Simulation summary

| compound | symmetry | lab value | functional | remark | ΔE_f [eV/atom] |
|---|---|---|---|---|---|
| La2PtCuZn4 | Amm2 | - | DFT (PBEsol) | - | -0.49 |
| TiWTaC3 | P3m1 | - | DFT (PBEsol) | - | -0.54 |
| ordered ZnGa1.5Al0.5O4 | R-3m | - | PBEsol+D3(BJ) | doubtful: it includes the strain energy of another functional's geometry | -2.10 |
| Zr2Co | I4/mmm | Zr2Co (I4/mcm): formation enthalpy = -79.3 kJ/mol (by direct synthesis calorimetry) | DFT (PBEsol) | - | -0.19 |